We ran r2SCAN on a two-dimensional crystal of In2TaNbP4I4 (remark: doubtful: it includes the strain energy of another functional's geometry) and found that its E_form is -0.32 eV atom⁻¹. When a sheet of AuF2 is calculated with rSCAN, the calculated VBM–CBM gap is 0.00 eV. Experiment gives Mo (phase not stated) a band gap of 0 eV (a metal, no gap). When face-centered cubic Mo is calculated with PBE+SOC, the calculated VBM–CBM gap is 0.00 eV. We ran PBE on Co2Pt2GeSi3 (No. 6) and found that its calculated VBM–CBM gap is 0.00 eV. When Pb2ZnTe3 (No. 139) (at p = 2 GPa) is calculated with r2SCAN, the volume is 30.2 Å³/atom. When Ce2SnPbO6 (No. 146) is calculated with r2SCAN (remark: doubtful: this method may have relaxed the cell to another structure than the given one), the E_form is -2.57 eV atom⁻¹. We ran PBE on a two-dimensional crystal of C (uniaxial strain of -1% in the sheet plane, transverse to the shortest primitive vector) and found that its lowest Γ-point phonon frequency excluding acoustic modes (imaginary reported as negative) is 869.9 cm⁻¹. We ran PBE+U on Cu6CoO4 (No. 137) and found that its volume is 12.1 Å³/atom. When NaLaMn2O6 (No. 123) is calculated with PBEsol (remark: not the ground state), the E_form is -2.26 eV atom⁻¹. We ran LDA on KHF2 (No. 140) (-2.4% (110) biaxial strain) and found that its strain energy Es is 4.441 meV/atom and its mean biaxial stress (tension positive) is -2.005 GPa. We ran PBEsol on SiCO4 (No. 3) (+4.5% biaxial strain parallel to (001), zero out-of-plane strain) (remark: without LO-TO splitting) and found that its ω_max(Γ) is 1217 cm⁻¹. When SbVBr8 (P2) (-4.5% biaxial strain in the (010) plane) is calculated with LDA, the calculated VBM–CBM gap is 0.16 eV. As measured, TaSe2 (P63/mmc) has a volume of 21.58 Å³/atom (diffraction). When TaSe2 (No. 166) is calculated with PBE+D3(BJ), the volume is 21.5 Å³/atom. Experiment gives unstrained Ag2CO3 (P21/m) a volume of 12.57 Å³/atom (diffraction). When Ag2CO3 (P21/m) (-2.4% uniaxial strain along [010]) is calculated with r2SCAN, the volume is 12.4 Å³/atom. When CrCS (No. 31) is calculated with SCAN, the calculated VBM–CBM gap is 0.00 eV. Experiment gives NaNO2 (Imm2) a = 3.518, b = 5.382, c = 5.535 Å (120 K, on the paper's own axes). Experiment gives unstrained NaNO2 (Imm2) a density of 2.17 g/cm³ (293 K, from specific gravity). When NaNO2 (No. 44) (-2.4% (100) biaxial strain) is calculated with PBEsol, the unit-cell parameter a is 3.642 angstrom, the lattice constant b is 5.288 angstrom, the lattice constant c is 5.387 angstrom, the mass density is 2.209 g cm⁻³, the average distance from each atom to its closest neighbor is 1.563 angstrom and the shortest O–neighbor distance in the first coordination shell is 1.266 angstrom. When TiZn2 (P63/mmc) (-1.5% uniaxial strain along [11-20], other dimensions held) is calculated with PBE, the mean density of states in a window of roughly ±0.4 eV centred on EF is 0.668 states/eV per atom, the near-EF spin polarization is -12.11 %, the maximum spin magnetic moment on a single atom is 0.887 μB, the strain energy Es is 2.520 meV/atom and the stress along the uniaxial loading direction (positive for tension) is -3.170 GPa. We ran AM05 on AuNiCd2Pb2 (No. 22) and found that its Voigt–Reuss–Hill shear modulus is 20.56 GPa and its Young's modulus (Voigt–Reuss–Hill average) is 56.62 GPa. Experimentally, SnSb (phase not stated) has a density of 6.94 g/cm³. When SnSb (No. 216) is calculated with PBE, the mass density is 4.836 g cm⁻³, the average distance from each atom to its closest neighbor is 2.993 angstrom, the unit-cell parameter a is 6.912 angstrom and the d_min(Sn–any atom) is 2.993 angstrom. As measured, Ti (P63/mmc) has a Young's modulus of 115.7 GPa (isotropic). As measured, Ti (alpha, hcp, P63/mmc) has a shear modulus of 44 GPa (commercially pure). We ran PBE on Ti (Fm-3m) and found that its mean density of states in a window of roughly ±0.2 eV centred on EF is 1.721 states/eV per atom, its Fermi-surface average of vF is 3.366 10⁵ m/s, its Voigt–Reuss–Hill shear modulus is 33.17 GPa, its Young's modulus (Voigt–Reuss–Hill average) is 90.26 GPa, its elastic stiffness coefficient c11 is 129.1 GPa and its elastic stiffness coefficient c12 is 97.51 GPa. We ran Stillinger-Weber (force field) on Hg2SSe (No. 8) (+2.4% (001) biaxial strain) and found that its volume is 27.2 Å³/atom. We ran r2SCAN on TaWAs2 (No. 25) (-1.2% (100) biaxial strain) and found that its lowest Γ-point phonon frequency excluding acoustic modes (imaginary reported as negative) is 76.57 cm⁻¹. We ran PET-OMAD-S+D3(BJ) (machine-learned potential) on SiS2 (No. 14) (+1.5% (100) biaxial strain) and found that its lowest Γ-point phonon frequency excluding acoustic modes (imaginary reported as negative) is 79.61 cm⁻¹. When LiCu4PBi2 (No. 123) is calculated with PBEsol+D3 (remark: doubtful: it includes the strain energy of another functional's geometry), the E_form is 0.06 eV atom⁻¹. When CaAlMn2Bi4 (No. 25) (in the CaMgMn2Bi4 lattice) is calculated with PBEsol, the maximum spin magnetic moment on a single atom is 3.193 μB. Experiment gives unstrained ZrO2 (phase not stated) a band gap of 5.8 eV (indirect). We ran HSE06@PBE on ZrO2 (Pca21) (-1% biaxial strain in the (001) plane) and found that its calculated VBM–CBM gap is 5.88 eV. We ran PBE on CdSc2S4 (No. 82) and found that its lowest Γ-point phonon frequency excluding acoustic modes (imaginary reported as negative) is 68.29 cm⁻¹, its average high-frequency dielectric constant is 5.145, its n_avg (long-wavelength limit, mean over directions) is 2.268 and its birefringence Δn (ne − no) is 0.021. In experiments on TlCl (phase not stated), the static permittivity is 31.9 (298 K, static field). When TlCl (No. 216) is calculated with PBE, the static dielectric constant κ is 6.8. Experimentally, unstrained MnTe (P63/mmc) has a = 4.116, c = 6.661 Å (polycrystal, 4 K, neutron powder diffraction). We ran PBEsol on MnTe (P63/mmc) (+1% uniaxial strain along [11-20]) (remark: not the ground state; doubtful) and found that its lattice constant c is 5.664 angstrom, its average distance from each atom to its closest neighbor is 2.766 angstrom, its shortest Te–neighbor distance in the first coordination shell is 2.766 angstrom and its distance from Te to its farthest first-shell neighbor is 2.778 angstrom. When ZrSnSe4 (C2/m) (-1% uniaxial strain along [001]) is calculated with PBE+D3(BJ) (remark: doubtful), the mean density of states in a window of roughly ±0.2 eV centred on EF is 0.234 states/eV per atom. When In2Ga2As3Sb (No. 38) is calculated with PBE, the E_form is -0.21 eV atom⁻¹. In the lab, InP (P63mc) shows a = 4.142, c = 6.801 Å (nanostructure, X-ray diffraction). In the lab, InP (cubic -43m, F-43m) shows a density of 4787 kg/m³. We ran PBE on wurtzite InP (No. 186) and found that its mass density is 4.577 g cm⁻³, its average distance from each atom to its closest neighbor is 2.578 angstrom, its unit-cell parameter a is 4.206 angstrom, its lattice constant c is 6.903 angstrom and its average of the 4 shortest interatomic distances from the In site is 2.580 angstrom.